Calculated properties

In the lab, Ge2SSe (alloy, Pnma) shows a band gap of 1.38 eV (polarised absorption and photoreflectance). MS2 predicts that Ge2SSe [R3m] has a calculated largest spacing between adjacent energy levels near the Fermi level of 0.264 eV and a calculated E_LUMO − E_HOMO of 0.264 eV.
HSE06@PBE predicts that neutral S_Se (site 2 of 3) in In2SeS [Cm, #8] (36-atom cell) has a calculated largest spacing between adjacent energy levels near the Fermi level of 1.087 eV and a calculated E_LUMO − E_HOMO of 1.087 eV.